{"compound": "cubic BaZrO3", "space_group": "Pm-3m", "system": "at 5 GPa", "measured": "BaZrO3 (cubic perovskite, Pm-3m) at ambient pressure: band gap 4.8 eV (powder, UV-visible spectroscopy)", "method": "LDA", "theoretical energy gap [eV]": 3.2}
{"compound": "cubic Ba2BiTaO6", "system": "ε_[111] = +2%, uniaxial", "method": "AM05", "strain energy [meV atom⁻¹]": 1.589, "uniaxial stress (tension positive) [GPa]": 1.556}
{"compound": "MoS2 (molybdenum sulfide)", "system": "two-dimensional crystal, +1.2% in-plane biaxial strain", "method": "RPBE", "hole conductivity effective mass (directional harmonic mean) [mₑ]": 1.803, "strain energy [meV atom⁻¹]": 4.195, "average in-plane stress (tensile positive) [N/m]": 1.825}
{"compound": "GeSiO4", "space_group": "P-421m", "system": "+1.5% uniaxial strain along [001]", "method": "PET-MAD-S 1.6 (machine-learned potential)", "strain energy [meV atom⁻¹]": 3.010, "uniaxial stress (tension positive) [GPa]": 7.436}
{"compound": "Ru2CoNiSi8", "space_group": "C2/m", "system": "+1% biaxial strain in the (001) plane", "method": "GGA-PBE", "unit-cell edge length a [angstrom]": 14.21, "b-axis length [angstrom]": 3.883, "lattice parameter c [angstrom]": 6.302, "D_calc [g/cc]": 5.300, "mean NN distance [angstrom]": 2.342, "min. Si–1NN distance [angstrom]": 2.213}
{"compound": "tetragonal SnWS5 (tin tungsten sulfide)", "space_group": "I4mm, no. 107", "method": "PET-MAD-S 1.6 (machine-learned potential)", "remark": "without LO-TO splitting", "highest phonon wavenumber at q = 0 (without LO–TO splitting) [cm^-1]": 539}
{"compound": "monoclinic In6Te7 (indium telluride)", "space_group": "P21/m, no. 11", "method": "GGA-PBE", "remark": "doubtful: it includes the strain energy of another functional's geometry", "E_f [eV per atom]": -0.2}
{"compound": "Pb4IBr7", "space_group": "Cm", "method": "GGA-PBEsol", "E_f [eV per atom]": -1.0}
{"compound": "monoclinic Ti3Ge3S2O2", "space_group": "C2, no. 5", "method": "LAK", "D(E) averaged from about 0.2 eV below to about 0.2 eV above EF [states/eV per atom]": 0.578}
{"compound": "rhombohedral ordered AlP0.25As0.75", "space_group": "R3m, no. 160", "system": "fixed Ga4PAs3 cell", "method": "GGA-PBE", "mean NN distance [angstrom]": 2.447, "average Al-site bond length (4 nearest neighbors) [angstrom]": 2.463}
{"compound": "monoclinic ZnSiO3", "space_group": "Cm, no. 8", "method": "SevenNet-l3i5+D3(BJ) (machine-learned potential)", "remark": "without LO-TO splitting", "highest phonon wavenumber at q = 0 (without LO–TO splitting) [cm^-1]": 1003}
{"compound": "orthorhombic SnPb2S3 (tin lead sulfide)", "space_group": "Immm, no. 71", "system": "ε_biax = +1.5% in the (001) plane", "method": "GGA-PBE", "lowest zone-center optical phonon frequency (negative if imaginary) [cm^-1]": -92.02}
{"compound": "fluorite-type PtAl2", "space_group": "Fm-3m, no. 225", "system": "fixed PtGa2 cell", "method": "PET-OMat-S (machine-learned potential)", "incompressibility [GPa]": 107}
{"compound": "hexagonal NbSi2", "system": "ε_[1-100] = -1.5%, uniaxial", "method": "GGA-PBEsol", "D(E) averaged from about 0.2 eV below to about 0.2 eV above EF [states/eV per atom]": 0.398, "strain energy [meV atom⁻¹]": 3.867, "uniaxial stress (tension positive) [GPa]": -5.661}
{"compound": "orthorhombic Ca2NiF6 (calcium nickel fluoride)", "space_group": "Cmce, no. 64", "method": "PBE+U", "theoretical band gap on the k-point mesh, which may exceed the true gap (0 if below 0.1 eV) [eV]": 4.41}
{"compound": "orthorhombic In7P6As", "space_group": "Imm2, no. 44", "method": "PET-OMat-S (machine-learned potential)", "lowest zone-center optical phonon frequency (negative if imaginary) [cm^-1]": 40.69}
{"compound": "rhombohedral MnSnSe3 (manganese tin selenide)", "space_group": "R3, no. 146", "system": "under uniaxial strain of +2% in the [0001] direction, other dimensions fixed", "method": "HSE", "largest local spin magnetic moment μ_spin [Bohr magnetons]": 4.416}
{"compound": "CdNiSe2", "space_group": "R3m", "system": "+1.6% biaxial strain in the (0001) plane", "method": "GGA-PBE", "relative change in the (0001) interplanar spacing [%]": -1.276}
{"compound": "orthorhombic CrTaO4 (chromium tantalum oxide)", "space_group": "Cmmm, no. 65", "measured": "CrTaO4 (alloy, P42/mnm): bulk modulus 181 GPa", "method": "MACE-MPA-0 (machine-learned potential)", "incompressibility [GPa]": 206}
{"compound": "tetragonal Ga4NPAs2", "space_group": "P-42m, no. 111", "system": "Imm2 ordering, 100% unlike pairs", "method": "GFN1-xTB (tight binding)", "relative energy vs. Amm2 ordering [meV atom⁻¹]": -9.695}
{"compound": "K2MoCl6", "space_group": "Fm-3m", "measured": "volume 26.55 Å³/atom (diffraction)", "method": "MACE-MPA-0 (machine-learned potential)", "average volume per atom [Å^3/atom]": 29}
{"compound": "orthorhombic RuTiV2O8 (ruthenium titanium vanadium oxide)", "space_group": "Imm2, no. 44", "method": "GGA-PBE", "D(E) averaged from about 0.4 eV below to about 0.4 eV above EF [states/eV per atom]": 0.326}
{"compound": "δ-MoN", "space_group": "P63mc", "system": "-2% biaxial strain in the (0001) plane", "method": "GGA-PBE", "relative change in the (0001) interplanar spacing [%]": 1.224}
{"compound": "trigonal Li2RhAlO4 (lithium rhodium aluminum oxide)", "space_group": "P-3m1, no. 164", "method": "AM05", "theoretical direct gap Eg,dir [eV]": 1.236}
{"compound": "orthorhombic Na2GeO3", "space_group": "Cmc21, no. 36", "method": "r²SCAN0", "theoretical direct gap Eg,dir [eV]": 6.217}
{"compound": "orthorhombic GeTi2O6", "space_group": "C222, no. 21", "system": "fixed GeHf2O6 cell", "method": "HSEsol", "theoretical energy gap [eV]": 4.4}
{"compound": "monoclinic intermetallic Ru3Ga4", "space_group": "C2/m, no. 12", "system": "ε_biax = -0.5% in the (100) plane", "method": "GGA-PBEsol", "unit-cell edge length a [angstrom]": 11.72, "b-axis length [angstrom]": 4.047, "lattice parameter c [angstrom]": 5.072, "D_calc [g/cc]": 8.564, "mean NN distance [angstrom]": 2.516, "min. Ga–1NN distance [angstrom]": 2.516}
{"compound": "LiVP3O10H", "space_group": "C2", "method": "r²SCAN", "remark": "doubtful: it includes the strain energy of another functional's geometry", "E_f [eV per atom]": -2.3}
{"compound": "cubic intermetallic LuIn3", "space_group": "Pm-3m, no. 221", "measured": "volume 23.59 Å³/atom (diffraction)", "method": "vdW-DF-cx", "average volume per atom [Å^3/atom]": 24}
{"compound": "rutile RuO2", "system": "under uniaxial strain of +1% in the [001] direction, other dimensions fixed", "method": "GGA-PBEsol", "lowest zone-center optical phonon frequency (negative if imaginary) [cm^-1]": 187.2}
{"compound": "Cr2AlBi", "space_group": "P21", "system": "+3% biaxial strain in the (001) plane", "method": "LDA", "unit-cell edge length a [angstrom]": 5.069, "b-axis length [angstrom]": 5.206, "lattice parameter c [angstrom]": 4.791, "D_calc [g/cc]": 8.931, "mean NN distance [angstrom]": 2.531, "min. Bi–1NN distance [angstrom]": 2.607}
{"compound": "tetragonal B3P2As", "space_group": "I-4m2, no. 119", "system": "ε_[100] = +1%, uniaxial", "method": "GFN1-xTB (tight binding)", "effective mass of electrons [mₑ]": 0.44}